Simulation summary

Task: estimate the rev-vdW-DF2 result for hexagonal Mn2PbP2 (P63/mmc).
Answer: E_form 0.08 eV per atom

Task: estimate the PBE+D3(BJ) result for MoSnS3Se (P3m1).
Answer: E_form -0.45 eV per atom

Task: estimate the PET-OMAD-S (machine-learned potential) result for SnPbGe2 (P3m1).
Answer: E_form 0.16 eV per atom

Q: What does PBE give for rhombohedral SnBi (R-3m)?
A: The E_form is 0.12 eV per atom.

Q: What does PBE give for hexagonal Sm10FeCd3 (P63/mmc)?
A: The E_form is -0.15 eV per atom.

Task: estimate the MACE-MPA-0 (machine-learned potential) result for tetragonal TiCoCuAl (P4mm) (remark: doubtful: it relaxed to a cell whose proportions differ from the given one's by over 8%).
Answer: E_form -0.36 eV per atom

Task: estimate the LDA result for trigonal Ge3S4Se2 (P-3m1) (remark: doubtful: it includes the strain energy of another functional's geometry).
Answer: E_form -0.24 eV per atom

In the lab, Mg3Sb2 (P-3m1) shows a formation enthalpy of -68.1 kcal/mol.
Task: estimate the PBEsol result for Mg3Sb2 (P-3m1).
Answer: E_form -0.38 eV per atom

Task: estimate the PBE result for Ga3AlAs2Sb2 (Pmm2).
Answer: E_form -0.24 eV per atom

Q: What does r2SCAN give for ScMn6Ge6 (P6/mmm) (remark: doubtful: it includes the strain energy of another functional's geometry)?
A: The E_form is -0.30 eV per atom.

Q: What does PET-OMat-S (machine-learned potential) give for tetragonal MnFeNi6 (P4/mmm)?
A: The E_form is -0.11 eV per atom.

Experimentally, CdS (F-43m) has a formation enthalpy of -148 kJ/mol, or -0.765 eV per atom (give or take 0.022, at 298 K, by oxide melt solution calorimetry).
Task: estimate the PBEsol result for hawleyite (cadmium sulfide).
Answer: E_form -0.62 eV per atom

Task: estimate the PBE result for Li18Ga5Si3 (P3m1).
Answer: E_form -0.24 eV per atom

Experiment gives SiC (phase not stated) a formation enthalpy of -65.3 kJ/mol (298 K, marked uncertain).
Q: What does PBE give for 2H-silicon carbide (hexagonal wurtzite as starting point)?
A: The E_form is -0.27 eV per atom.

Q: What does PBEsol give for tetragonal MnPtGe (P42/mmc)?
A: The E_form is -0.18 eV per atom.

Task: estimate the PBE+U result for triclinic Cs2CrGe3O9 (P-1).
Answer: E_form -2.11 eV per atom

Q: What does LDA give for Pd2InSb (Pmma)?
A: The E_form is -0.43 eV per atom.

Q: What does r2SCAN+D3(BJ)-ATM give for Bi3Te2Se (P-3m1)?
A: The E_form is -0.25 eV per atom.

Q: What does PBE give for PbAl2TiO6 (R32)?
A: The E_form is -2.35 eV per atom.

Q: What does PBE give for SbNbS4 (P-6m2) (remark: doubtful: it includes the strain energy of another functional's geometry)?
A: The E_form is -0.38 eV per atom.

Q: What does SevenNet-0 (machine-learned potential) give for hexagonal KY3S3TeSe (P-6)?
A: The E_form is -1.37 eV per atom.

Q: What does PET-OMAD-S (machine-learned potential) give for monoclinic Sr2Sn2As3Cl3 (Cm) (remark: doubtful: it includes the strain energy of another functional's geometry)?
A: The E_form is -1.05 eV per atom.

Q: What does MACE-MPA-0 (machine-learned potential) give for orthorhombic MgZn2O3 (Cmc21)?
A: The E_form is -1.97 eV per atom.

Task: estimate the MACE-MPA-0 (machine-learned potential) result for monoclinic ordered Ga0.5Al0.5Bi (Cm).
Answer: E_form 0.04 eV per atom